Calculated properties

SnSiO3 [R-3, No. 148] (lattice fixed to that of ZnSiO3) was studied in DD-r2SCANH (remark: doubtful: a control may not isolate what it is meant to, or may not be quite as described), where its calculated Eg^dir equals 1.739 eV.
K2CaCdSb2 [P-4m2] was studied in DD-r2SCANH, where its calculated Eg^dir equals 1.670 eV.
GaAl2P3 [Imm2, No. 44] was studied in LDA, where its calculated Eg^dir equals 1.788 eV.
Al3Y2GaN6 [P-6m2] was studied in HSE06, where its calculated Eg^dir equals 2.568 eV and its hole effective mass mh* harmonically averaged over directions equals 1.355 m0.
Pb5S3Se2 [R-3m] (-3% uniaxial strain along [0001]) was studied in CAM-B3LYP, where its calculated Eg^dir equals 3.138 eV, its strain energy equals 4.668 meV/atom and its uniaxial stress σ (positive in tension) equals -1.704 GPa.
Within B3LYP+SOC, stannite Cu2CdSiTe4 [I-42m] (+0.5% biaxial strain in the (001) plane) is found to have a calculated Eg^dir of 1.122 eV, a strain energy of 0.264 meV/atom and an average of the two in-plane principal stresses (tension taken as positive) of 0.289 GPa.
ZrSSe [P2_1/m, No. 11] was studied in QSGW, where its calculated Eg^dir equals 1.875 eV.
Within HSE06, Mg2ZrO4 [Imma, No. 74] is found to have a calculated Eg^dir of 5.536 eV.
Experiment gives ScVO4 (I41/amd) an optical gap of 3.49 eV (77 K, lowest band of the luminescence excitation spectrum). Within r²SCAN, zircon-type ScVO4 is found to have a calculated Eg^dir of 2.992 eV.
Within MVS, Be2CuInS4 [I-42m] is found to have a calculated Eg^dir of 2.570 eV.
Mg4SSe2Te [P-4m2, No. 115] (+1.6% [110] uniaxial strain) was studied in PBEsol, where its calculated Eg^dir equals 2.060 eV.
CaZrP2O8 [C2/m, No. 12] was studied in r2SCAN0, where its calculated Eg^dir equals 6.707 eV.
Ba2SrW2O9 [R-3m, No. 166] (strained +1.12% in shear between [1-100] and [0001]) was studied in SCAN0, where its calculated Eg^dir equals 5.140 eV.
In experiments on Mg3CdTe4 (alloy, F-43m), the band gap is 2.8 eV (film). Mg3CdTe4 [P-43m, No. 215] was studied in PBEsol+D3, where its calculated Eg^dir equals 1.754 eV.
Sc2SnSiO7 [Cm, No. 8] (lattice fixed to that of Sc2SnGeO7) was studied in HSE06, where its calculated Eg^dir equals 5.736 eV.
Within PBEsol+D3(BJ), CdSiN2 [I-42d] (at 2 GPa) is found to have a calculated Eg^dir of 2.319 eV.
Within PBEsol+D3(BJ), Sr2Sb2O7 [Imma, No. 74] (-2.4% isotropic strain within the (001) plane) is found to have a calculated Eg^dir of 2.023 eV.
Within DD-r2SCANH, Be2Zn3Se5 [R3m, No. 160] is found to have a calculated Eg^dir of 3.479 eV.
ZnGa2SnAs4 [I-42m, No. 121] was studied in r2SCAN50, where its calculated Eg^dir equals 3.085 eV.
Li4CaBi2 [R-3m, No. 166] was studied in r2SCANh, where its calculated Eg^dir equals 2.002 eV.
CsPtO6I [P312, No. 149] was studied in PBEsol, where its calculated Eg^dir equals 2.034 eV.
Within PBEsol, Cs3ReO4 [I-42m, No. 121] is found to have a calculated Eg^dir of 1.895 eV.
Li4BaP2 [R-3m, No. 166] was studied in TASK, where its calculated Eg^dir equals 2.517 eV.
Li2BaSnO4 [I-42m] (on the lattice of Li2BaGeO4) was studied in HSE06, where its calculated Eg^dir equals 4.409 eV.